DFT results

trigonal Hg3S2Se [P3m1] by MACE-MPA-0 (machine-learned potential) -> shear modulus (Hill average) 13.72 GPa, Young's modulus (Hill average) 37.31 GPa, elastic constant C11 63.02 GPa, elastic constant C12 37.96 GPa, elastic constant C13 30.15 GPa, elastic constant C33 77.71 GPa
tetragonal Al2PSb [P-4m2] by PBE -> shear modulus (Hill average) 36.20 GPa, Young's modulus (Hill average) 91.14 GPa, elastic constant C11 119.0 GPa, elastic constant C12 24.58 GPa, elastic constant C13 45.78 GPa
wurtzite SiGe [P63mc] by PET-OMAD-S (machine-learned potential) -> shear modulus (Hill average) 47.14 GPa, Young's modulus (Hill average) 117.5 GPa, energy relative to the Cm structure 5.33 meV/atom
tetragonal KLi3H8N4 [I-4] by PET-OMAD-S (machine-learned potential) -> shear modulus (Hill average) 6.44 GPa, Young's modulus (Hill average) 17.25 GPa, elastic constant C11 34.49 GPa, elastic constant C12 9.04 GPa, elastic constant C13 7.04 GPa, elastic constant C33 46.31 GPa
cubic ZrO2 [Fm-3m] by SevenNet-0 (machine-learned potential) -> shear modulus (Hill average) 93.13 GPa, Young's modulus (Hill average) 245.6 GPa, elastic constant C11 445.3 GPa, elastic constant C12 115.9 GPa, elastic constant C44 62.36 GPa, Poisson's ratio (Hill average) 0.319 [lab value: Young's modulus 210 GPa (cubic), C11 410 GPa (cubic, single crystal, Y2O3-stabilised, 4-20 wt% Y2O3), C12 110 GPa (cubic, single crystal), C44 60 GPa (cubic, single crystal), Poisson's ratio 0.31 (cubic, 298 K); ZrO2 (baddeleyite, P21/c): shear modulus 97 GPa]
PtNi3CuAl3 [P4mm] by PET-OMat-S (machine-learned potential) -> shear modulus (Hill average) 58.87 GPa, Young's modulus (Hill average) 157.9 GPa, elastic constant C11 205.1 GPa, elastic constant C12 138.8 GPa, elastic constant C13 154.3 GPa, elastic constant C33 187.2 GPa
3C-SiC [F-43m] by PBE+D3 -> shear modulus (Hill average) 195.0 GPa, Young's modulus (Hill average) 450.9 GPa, energy relative to the wurtzite structure -4.77 meV/atom, Poisson's ratio (Hill average) 0.156, Vickers hardness (empirical estimate) 29.45 GPa [lab value: shear modulus 192 GPa (zinc blende (3C, beta), quoted earlier experiment), Young's modulus 390 GPa (β, zincblende, approximate), Poisson's ratio 0.16 (β, cubic, polycrystal, chemical vapor deposited), microindentation hardness 25.5 GPa (β)]
Li3Bi [P63/mmc] by PBEsol -> shear modulus (Hill average) 21.42 GPa, Young's modulus (Hill average) 49.78 GPa, elastic constant C11 63.45 GPa, elastic constant C12 12.77 GPa, elastic constant C13 0.29 GPa